{"formula": "rhombohedral Ni5P4", "sg": "R3m", "xc": "r2SCAN meta-GGA", "volume [Å³ per atom]": 11.9, "experiment": "Ni5P4 (P63mc): volume 12.20 Å³/atom (293 K, diffraction)"}
{"formula": "triclinic Co2Sc2Se5", "sg": "P-1", "xc": "r2SCAN+rVV10", "volume [Å³ per atom]": 22.4}
{"formula": "monoclinic LaMgNiN3", "sg": "Cm", "xc": "r2SCAN meta-GGA", "magnetic moment [μB per atom]": 0.17}
{"formula": "Ca2La3V3O13", "sg": "P63/m", "case": "(0001) surface", "xc": "r2SCAN meta-GGA", "surface energy [J/m²]": 0.74}
{"formula": "Y2NbS5", "sg": "P-1", "xc": "r2SCAN+rVV10", "magnetic moment [μB per atom]": 0.00}
{"formula": "(021)-oriented orthorhombic MnSO4 surface", "sg": "Cmcm", "xc": "r2SCAN+U", "surface energy [J/m²]": 0.65}
{"formula": "monoclinic SiSO4", "sg": "C2", "xc": "r2SCAN+rVV10", "formation energy [eV per atom]": -2.03}
{"formula": "tetragonal Co3Pd5", "sg": "P4/nmm", "xc": "r2SCAN meta-GGA", "shear modulus [GPa]": 68, "Young's modulus [GPa]": 182}
{"formula": "monoclinic Mg3ZrO5", "sg": "C2/m", "xc": "r2SCAN meta-GGA", "density [g/cm³]": 4.57, "energy above competing phases [meV/atom]": 46, "cohesive energy [eV/atom]": 5.96}
{"formula": "monoclinic La2BiS5", "sg": "P2_1/c", "xc": "r2SCAN+rVV10", "volume [Å³ per atom]": 25.5}
{"formula": "MnFe3O2(PO4)2", "sg": "C2", "xc": "r2SCAN+U", "shear modulus [GPa]": 59, "Young's modulus [GPa]": 156}
{"formula": "Cu2TiO4", "sg": "P2", "xc": "r2SCAN meta-GGA", "volume [Å³ per atom]": 10.6}
{"formula": "monoclinic NiZrF7", "sg": "P2_1", "xc": "r2SCAN+U+rVV10", "formation energy [eV per atom]": -3.02}
{"formula": "Sr2Y2Se5", "sg": "Pnnm", "xc": "r2SCAN meta-GGA", "volume [Å³ per atom]": 28.6}
{"formula": "monoclinic CoAl3O6", "sg": "Pc", "xc": "r2SCAN meta-GGA", "volume [Å³ per atom]": 8.5}
{"formula": "trigonal Zn2Ga3Ge5", "sg": "P-3m1", "xc": "r2SCAN meta-GGA", "computed band gap [eV]": 0.00}
{"formula": "monoclinic K2Ba3Pd4O8", "sg": "Pm", "xc": "G0W0@r2SCAN", "computed excess of the least direct gap over the band gap by G0W0, before the exciton [eV]": 0.03}
{"formula": "monoclinic CuHgSbSe3", "sg": "Cc", "xc": "r2SCAN+rVV10", "volume [Å³ per atom]": 24.3}
{"formula": "cubic CrFeGe", "sg": "F-43m", "xc": "r2SCAN meta-GGA", "density [g/cm³]": 6.70, "energy above competing phases [meV/atom]": 189, "cohesive energy [eV/atom]": 3.86, "states at Fermi level [per eV per atom]": 0.63}
{"formula": "SrSb2Te4", "sg": "Pnma", "xc": "r2SCAN+rVV10", "formation energy [eV per atom]": -0.62}
{"formula": "trigonal Pt2TeSe4", "sg": "P31m", "xc": "r2SCAN+rVV10", "volume [Å³ per atom]": 22.4}
{"formula": "monoclinic Pr2Cd3Sb4", "sg": "C2/c", "xc": "r2SCAN+rVV10", "formation energy [eV per atom]": -0.69}
{"formula": "rhombohedral BeWMoN4", "sg": "R3m", "xc": "r2SCAN meta-GGA", "bulk modulus [GPa]": 315}
{"formula": "Co2NbIn", "sg": "Fm-3m", "xc": "r2SCAN meta-GGA", "density [g/cm³]": 9.34, "energy above competing phases [meV/atom]": -48, "cohesive energy [eV/atom]": 4.70, "states at Fermi level [per eV per atom]": 0.21}